Calculated properties

[DFT-r2SCAN] IrNiBaSi2 in I-4m2, #119: volume per atom = 20.2 Å³/atom
[HISS] RuTi7 in I4/mmm, #139: volume per atom = 16.3 Å³/atom
[LAK] H4SnNBr3 in R3, #146: volume per atom = 23.4 Å³/atom
[DFT-HSE06] RuV5Ge2 in P-4m2, #115, -1.6% uniaxial strain along [100]: volume per atom = 12.9 Å³/atom
[optB86b-vdW] kawazulite (Bi2Te2Se), +4.5% uniaxial strain along [11-20]: volume per atom = 33.0 Å³/atom
[HSE06+D3(BJ)] ReV2S6 in Cm, #8: volume per atom = 15.5 Å³/atom
[PET-OMat-S+D3(BJ) (machine-learned potential)] C3H9In in P42/n, at 4.5 GPa: volume per atom = 7.8 Å³/atom [experiment: C3H9In (P42/n) at ambient pressure: volume = 10.27 Å³/atom (100 K, diffraction)]
[PET-OMAD-S (machine-learned potential)] B8 aluminium phosphide: volume per atom = 15.9 Å³/atom
[GAM] In2B2PAs3 in Cm, #8, -0.75% biaxial strain in the (010) plane: volume per atom = 20.1 Å³/atom
[DFT-r2SCAN] NiPt2Ti3Si3 in P3m1, #156, -2% uniaxial strain along [11-20]: volume per atom = 15.9 Å³/atom
[SevenNet-0+D3(BJ) (machine-learned potential)] TiCs2F2Br4 in C2/m, #12: volume per atom = 32.2 Å³/atom
[PET-OMat-S (machine-learned potential)] BaAu4Bi4 in I4/m: volume per atom = 30.0 Å³/atom